Within PBEsol on HSE06 bands + spin-orbit coupling, InAlO3 (R3m, No. 160) (-2.4% biaxial strain in the (0001) plane) is found to have an electron mobility at 300 K (mean over directions) of 324.5 cm²/(V s), an electron mobility at 300 K (in the strained plane, on average) of 330.1 cm²/(V s) and an electron mobility at 300 K (normal to the strained plane) of 313.2 cm²/(V s). Within LDA, rocksalt HfN (Fm-3m, No. 225) is found to have a volume of 11.1 Å³ per atom. As measured, it has a volume of 11.53 Å³/atom (diffraction). Mg3S2 (R32, No. 155) was studied in GGA-PBE, where its density of states within about 0.2 eV of the Fermi level equals 0.397 states/eV per atom. Within LDA, Al2BAs3 (I-4m2, No. 119) (-1% biaxial strain in the (110) plane) is found to have a volume of 19.0 Å³ per atom. B2 BePd was studied in GGA-PBEsol, where its density equals 8.747 g/cm³, its mean distance to the nearest neighbour equals 2.423 Å, its lattice constant a equals 2.798 Å and its mean distance from the Pd site to its 8 nearest neighbours equals 2.423 Å. Measurements on BePd (Pm-3m) find a density of 8.54 g/cm³ (X-ray density) and a = 2.813 Å (CsCl type). ZrPtGe (F-43m) (+2% biaxial strain in the (111) plane) was studied in PBEsol on HSE06 bands + spin-orbit coupling, where its electron mobility at 300 K (mean over directions) equals 57.61 cm²/(V s), its electron mobility at 300 K (in the strained plane, on average) equals 61.20 cm²/(V s), its electron mobility at 300 K (normal to the strained plane) equals 50.43 cm²/(V s), its hole mobility at 300 K (mean over directions) equals 333.8 cm²/(V s), its hole mobility at 300 K (in the strained plane, on average) equals 215.9 cm²/(V s) and its hole mobility at 300 K (normal to the strained plane) equals 569.7 cm²/(V s). Within GGA-PBEsol, half-Heusler ScPtSb is found to have a formation energy of -1.19 eV per atom. SrCaZnN2 (Cmcm) was studied in GGA-PBEsol, where its bulk modulus equals 78 GPa.